Simulation summary

As measured, La2GeI2 (R-3m) has a volume of 37.51 Å³/atom (diffraction). DFT-PBE gives La2GeI2 (R-3m, #166) an atomic volume of 41.2 Å³/atom.
rev-vdW-DF2 predicts that LiZrNF2 (P3m1, #156) has an atomic volume of 12.0 Å³/atom.
DFT-r2SCAN predicts that CaTi6O13 (P-1) has an atomic volume of 12.8 Å³/atom.
r²SCAN+rVV10 gives Cs3Mo5S10F3 (P-1, #2) an atomic volume of 21.1 Å³/atom.
DFT-r2SCAN predicts that LiFeS2 (I-42d) has an atomic volume of 19.7 Å³/atom.
DFT-r2SCAN gives SrLaGaO4 (I4mm, #107) an atomic volume of 13.3 Å³/atom.
Experiment gives Pb5Ge3O11 (P-6) a volume of 16.79 Å³/atom (diffraction). DFT-r2SCAN gives Pb5Ge3O11 (P-6, #174) an atomic volume of 17.1 Å³/atom.
Experiment gives Sr2Pb3 (P4/mbm) a volume of 34.18 Å³/atom (293 K, diffraction). DFT-r2SCAN gives Sr2Pb3 (P4/mbm) an atomic volume of 34.9 Å³/atom.
DFT-r2SCAN gives BaCa2F6 (I4/mmm) an atomic volume of 15.4 Å³/atom.
DFT-r2SCAN predicts that K2BaSnTe4 (I-42m, #121) has an atomic volume of 38.2 Å³/atom.
r²SCAN+U gives Na3Mn2Sb3O12 (P1, #1) an atomic volume of 12.1 Å³/atom.
DFT-r2SCAN gives Ag2MgGeS4 (I-42m, #121) an atomic volume of 22.4 Å³/atom.
r²SCAN+U gives BaCrF4 (Fddd, #70) an atomic volume of 16.9 Å³/atom.
r²SCAN+rVV10 predicts that K2SnBr6 (P21/c, #14) has an atomic volume of 32.0 Å³/atom.
DFT-r2SCAN predicts that NaLi3N4 (Cmmm) has an atomic volume of 10.8 Å³/atom.
DFT-PBEsol predicts that Ti3HgN (Pm-3m, #221) has an atomic volume of 14.1 Å³/atom.